DFT results

GaAg6Sb in Pmm2, orthorhombic, -2.25% uniaxial strain parallel to [100]
functional: DFT-PBEsol
calculated band gap: 0.00 eV

In2Ga2Sr in Imm2, orthorhombic
functional: DFT-PBEsol
calculated band gap: 0.00 eV

ordered In0.25Al0.75Sb in R3m, rhombohedral
functional: HSE03
calculated band gap: 1.14 eV

YSc4GaN6 in P4mm, -1% uniaxial strain along [001]
functional: DFT-PBEsol
calculated band gap: 0.00 eV

ScP2S4I in P4/mmm, tetragonal, at a pressure of 3 GPa
functional: PBEsol+SOC
calculated band gap: 0.00 eV

TaFeS2Se2 in P-6m2, hexagonal
functional: LAK
calculated band gap: 0.00 eV

TiHfBiLiO6 in F-43m, cubic, at a pressure of 9 GPa
functional: DFT (LDA)
calculated band gap: 1.49 eV

WSeTe in P-6m2, hexagonal
functional: PBE+D3(BJ)
calculated band gap: 0.73 eV

Al3Ga2BN6 in P3m1, trigonal, using the In2Al3BN6 cell parameters
functional: DFT-PBE
calculated band gap: 1.89 eV

NaCsClI in R3m, rhombohedral
functional: HSE06@PBE
calculated band gap: 4.42 eV

ordered Ge0.25Si0.75O2 in Cmmm, orthorhombic
functional: DFT-PBEsol
calculated band gap: 3.87 eV

ZrSSe in P3m1, trigonal, -1.2% uniaxial strain parallel to [11-20]
functional: GW (G0W0 from PBE)
calculated band gap: 0.83 eV
measured: unstrained ZrSSe (alloy, P-3m1): band gap 1.32 eV (optical absorption)